When Pd3AuSn2 (P-3m1) is calculated with PET-OMat-S (machine-learned potential), the volume is 18 Å³ per atom. When monteponite (CdO) is calculated with LDA, the volume is 13 Å³ per atom. Measurements on it find a volume of 12.95 Å³/atom (diffraction).